First-principles data

DFT (PBE) run on InGaScN₃ [I4mm] finished: mean atomic volume = 12.1 Å³/atom
MS2 run on W₂MoTi₃Si₃ [I4mm] finished: calculated VBM–CBM gap = 0.00 eV
DFT (LDA) run on Zr₄CN₂ [I4/mmm], [110] axis strained uniaxially by +3% finished: average DOS within approximately ±0.2 eV of the Fermi level = 0.517 states/eV per atom, strain-induced change in total energy = 9.532 meV per atom, uniaxial normal stress (compression negative) = 7.455 GPa
revTPSS run on TaVSe5 [I4mm] finished: average DOS within approximately ±0.2 eV of the Fermi level = 0.654 states/eV per atom
PBE+D3(BJ) run on Mo3ReS6Se2 [Cm], -2.25% biaxial strain in the (100) plane, other dimensions held finished: average DOS within approximately ±0.4 eV of the Fermi level = 0.219 states/eV per atom, strain-induced change in total energy = 13.83 meV per atom, mean in-plane stress (negative in compression) = -5.693 GPa
DFT (LDA) run on MgTl₂C₂ [P3̄m1] (remark: doubtful: it includes the strain energy of another functional's geometry) finished: E_form = 1.30 eV per atom
SevenNet-l3i5 (machine-learned potential) run on YCr₂B₆ [Immm] finished: polycrystalline shear modulus in the Voigt-Reuss-Hill approximation = 128.0 GPa, modulus of elasticity (Hill average) = 322.9 GPa, Voigt-Reuss-Hill Poisson ratio ν_VRH = 0.261, v_L (polycrystal) = 8.751 km/s, aggregate shear-wave velocity V_S = 4.978 km/s, θ_D from elastic constants = 786.1 K
revPBE+D3(BJ) run on CaH2O2, sheet, +3% biaxial strain in its plane finished: strain-induced change in total energy = 6.783 meV per atom, average in-plane stress σ_2D (+ tensile, − compressive) = 1.596 N/m
SevenNet-0 (machine-learned potential) run on Ca2Cd2SbAsI2 [Fmm2] finished: mean atomic volume = 41.2 Å³/atom
DFT (PBE) run on Pt₃ZnO₄ [Pm3̄n], at the lattice parameters of Pd₃ZnO₄ finished: average DOS within approximately ±0.4 eV of the Fermi level = 0.246 states/eV per atom
PET-MAD-S 1.6 (machine-learned potential) run on La₂Ag₄MgCd [P4/mmm] finished: E_form = -0.28 eV per atom
PBE+D3(BJ) run on CdSnO₂ [P4mm], at a pressure of 2 GPa finished: calculated lowest direct bandgap = 0.992 eV
SCAN run on In₃Ga₂AsSb₄ [R3m] (remark: doubtful) finished: average DOS within approximately ±0.2 eV of the Fermi level = 0.064 states/eV per atom
PBE+D3(BJ) run on Sn₂SSe₃ [P3m1], -1% equibiaxial strain in (0001) finished: strain-induced change in total energy = 1.927 meV per atom, mean in-plane stress (negative in compression) = -1.264 GPa
DFT (r2SCAN) run on In₂Ga₃AlAs₆ [Cm], +1.5% equibiaxial strain in (001) finished: mean atomic volume = 25.1 Å³/atom
DFT (PBEsol) run on GeSc₂Te₄ [I4̄m2] (remark: doubtful: the gap is so narrow that the bands may be crossed or inverted) finished: calculated lowest direct bandgap = 0.034 eV
DFT (PBEsol) run on TiTaSi₂ [P4/mmm] finished: calculated VBM–CBM gap = 0.00 eV
DFT (r2SCAN) run on rocksalt sodium iodide, [111] axis strained uniaxially by -4.5% finished: mean atomic volume = 33.2 Å³/atom [experimental value: unstrained NaI (Fm-3m): volume 33.90 Å³/atom (diffraction)]
DFT (r2SCAN) run on BVO₄ [I4̄], at a pressure of 2 GPa finished: calculated lowest direct bandgap = 3.349 eV
DFT (PBE) run on PtAu [R3̄m] finished: mean atomic volume = 16.7 Å³/atom
DFT (PBEsol) run on Ba₂ZrSnO₆ [P4/mmm] finished: mass density = 6.682 g/cm^3, mean NN distance = 2.244 angstrom, unit cell dimension a = 4.175 angstrom, lattice parameter c = 8.279 angstrom, mean Zr-site bond distance (CN = 6) = 2.087 angstrom
SevenNet-0 (machine-learned potential) run on RuRhPtNi [Pmmm] finished: lowest zone-centre optic mode frequency (negative when imaginary) = 31.45 cm⁻¹
DFT (r2SCAN) run on scheelite calcium tungsten oxide finished: E_form = -2.87 eV per atom [experimental value: formation enthalpy -1645 kJ/mol (298 K, Barin's thermochemical tables)]
DFT (PBEsol) run on Hf₂GeSiO₈ [I4̄], +3% strain along the [100] axis, no transverse cell relaxation (remark: doubtful) finished: strain-induced change in total energy = 11.21 meV per atom
PET-MAD-S 1.6+D3(BJ) (machine-learned potential) run on Ba₃CaBr₈ [Pm3̄m] finished: K_0 = 30 GPa
DFT (PBE) run on lead(II) telluride [P6₃/mmc] finished: E_form = -0.37 eV per atom [experimental value: PbTe (B1, Fm-3m): formation enthalpy -73.2 kJ/mol, or -0.379 eV/atom (298 K)]
PBEsol+D3 run on Bi2Te3, sheet finished: average in-plane Young's modulus of the sheet = 61.07 N/m
DFT (PBEsol) run on HgPbBi₂ [P3m1] finished: E_form = 0.21 eV per atom
DFT (r2SCAN) run on Zr₂CN [P4/mmm], [001] axis strained uniaxially by +3% finished: average DOS within approximately ±0.2 eV of the Fermi level = 0.245 states/eV per atom, mean Fermi speed = 8.338 10⁵ m/s, strain-induced change in total energy = 14.91 meV per atom, uniaxial normal stress (compression negative) = 12.11 GPa
PW91 run on HfSnTe₂Se₂ [C2], [100] axis strained uniaxially by +1.5% finished: calculated lowest direct bandgap = 0.447 eV
DFT (PBE) run on MgZn₃O₄ [I4̄2m], under biaxial strain of +3% in the (100) plane, other dimensions fixed finished: calculated lowest direct bandgap = 1.126 eV [experimental value: Mg0.25Zn0.75O (alloy, wurtzite, P63mc): band gap 3.8 eV (film, 300 K, optical absorption)]
DFT (PBE) run on FeCoPd₂ [Fm3̄m], at the lattice parameters of FeCoMn₂ finished: magnetic moment = 1.27 μB per atom